[GW (G0W0@r2SCAN)] lithium manganese(III) oxide in Fddd, No. 70, point defect Pb_Li, 1/8 substitution: computed widest gap near the Fermi level = 1.975 eV, computed gap between filled and empty levels = 1.975 eV
[DFT (r2SCAN)] In3Rh2La3 in P-1, No. 2, neutral point defect V_La (14-fold site), 32-atom host supercell: mean outward shift of the defect site's first shell of neighbours = -0.041 Å, largest shift of a host atom = 0.174 Å
[DFT (r2SCAN)] HgCd5S5Se in Pm, No. 6: density = 5.306 g/cm³, mean distance to the nearest neighbour = 2.559 Å, lattice constant a = 7.262 Å, lattice constant b = 4.200 Å, lattice constant c = 20.70 Å, β of the conventional cell = 96.70 °
[DFT (PBEsol)] PtSc6P2Se3 in P-1, No. 2: density of states within about 0.4 eV of the Fermi level = 0.471 states/eV per atom
[vdW-DF-cx] Ti5Mn3In in Imm2 (remark: doubtful: it includes the strain energy of another functional's geometry): formation energy = -0.2 eV per atom
[DFT (PBEsol)] AlNaSe2 in C2/m, No. 12: bulk modulus = 20 GPa
[hybrid DFT (HSE06)] CuZr4N2 in P21/m, No. 11, neutral point defect V_Zr (3-fold site), 28-atom host supercell: density of states within about 0.4 eV of the Fermi level = 0.416 states/eV per atom
[hybrid DFT (HSE06)] Zn2SrP2 in P-3m1, No. 164, neutral point defect V_Zn, 30-atom host supercell: computed widest gap near the Fermi level = 1.264 eV, computed gap between filled and empty levels = 0.000 eV; vs expt.: undoped Zn2SrP2 (P-3m1): band gap 1.7 eV (powder, diffuse reflectance)